With GFN1-xTB (tight binding), we obtain for LiAg3I4 (I-42m) an elastic-constant Debye temperature TD of 141.0 K. With revTPSS, we obtain for Pb6S5 (C2/m) (+1% biaxial strain in the (001) plane) a D(E) averaged from about 0.4 eV below to about 0.4 eV above EF of 0.185 states/eV per atom. Calculations on Mn2RhB2 (Cmmm) with mBEEF yield an average volume per atom of 9.9 A^3/atom. With r2SCAN+rVV10, we obtain for ThCdNAs (R-3m) (uniaxial [11-20] strain of +0.75%) an energy relative to the unstrained structure of 0.460 meV per atom and an applied uniaxial stress (σ > 0 for tension) of 0.948 GPa. With TASK, we obtain for Sb3InSe2S2Te2 (Cm) a mh* (harmonic average over directions) of 0.304 mₑ. Calculations on Hg4ZnSe2Te3 (R3m) (-3% (11-20) biaxial strain, out-of-plane dimension fixed) with HSE yield a calculated VBM–CBM gap of 0.00 eV. With MACE-MPA-0 (machine-learned potential), we obtain for VAu (P4/nmm) (remark: without LO-TO splitting) a top zone-centre optical mode of 168 cm-1. With MACE-MPA-0 (machine-learned potential), we obtain for Pt3Si (Pm-3m) (remark: without LO-TO splitting) a top zone-centre optical mode of 193 cm-1. Calculations on ordered BCl1.5I1.5 (P-6) with r2SCAN+D3(BJ) (remark: doubtful) yield a mh* (harmonic average over directions) of 1.857 mₑ. With DD-RSH-CAM, we obtain for cubic perovskite KTaO3 a calculated VBM–CBM gap of 4.61 eV. In the lab, KTaO3 (Pm-3m) shows a band gap of 3.6 eV (perovskite). Calculations on Ag2ZnGeSe4 (I-42m) with r²SCAN yield an average volume per atom of 24.8 A^3/atom. Calculations on AlBP2 (R3m) (pressurized to 8 GPa) with PET-OMat-S+D3(BJ) (machine-learned potential) yield an average volume per atom of 14.6 A^3/atom. Calculations on wurtzite CdO with r²SCAN yield an average volume per atom of 16.5 A^3/atom. In experiments on CdO (Fm-3m), the volume is 12.94 Å³/atom (diffraction). Calculations on MgNb2O6 (Pbcn) with HSE yield a calculated VBM–CBM gap of 5.20 eV. When it is measured, the optical gap is 4.2 eV (single crystal, 15 K, optical absorption edge). With r²SCAN, we obtain for Rb2LiInF6 (Fm-3m) an average volume per atom of 14.7 A^3/atom. Calculations on ordered Cd0.875Hg0.125S (P3m1) with PET-MAD-S 1.6 (machine-learned potential) yield a B0 of 60 GPa. Calculations on BeAl2Te3Se (P1) (uniaxial [100] strain of -3%) with HSE yield a calculated lowest direct band-gap energy E_dir of 2.411 eV. Calculations on Cs4AuCuAs2 (C2/m) with HISS yield a calculated lowest direct band-gap energy E_dir of 1.848 eV. Calculations on Au3VSe4 (P-43m) ((110)-plane biaxial strain: +0.75%) with PBEsol+DMFT yield a largest screened d-shell local moment in the paramagnetic phase of 0.127 μ_B and a largest unscreened (instantaneous) d-shell local moment of 1.794 μ_B. With SOGGA, we obtain for AlMoPt6 (P4/mmm) a formation energy per atom of -0.46 eV/atom. Calculations on ordered In0.6Al0.4As (R3m) with GGA-PBEsol (remark: without LO-TO splitting) yield a top zone-centre optical mode of 358 cm-1. With r²SCAN, we obtain for Ca3PBr3 (Pm-3m) (remark: without LO-TO splitting) a top zone-centre optical mode of 228 cm-1. Calculations on Sc3RuAl2 (P4/mmm) with HSE yield a calculated VBM–CBM gap of 0.00 eV. With GGA-PBEsol, we obtain for BaMgBiF (P4/nmm) ((001)-plane biaxial strain: +2%) (remark: doubtful) an average ε∞ of 8.487 and a long-wavelength refractive index n∞ averaged over polarisation directions of 2.913.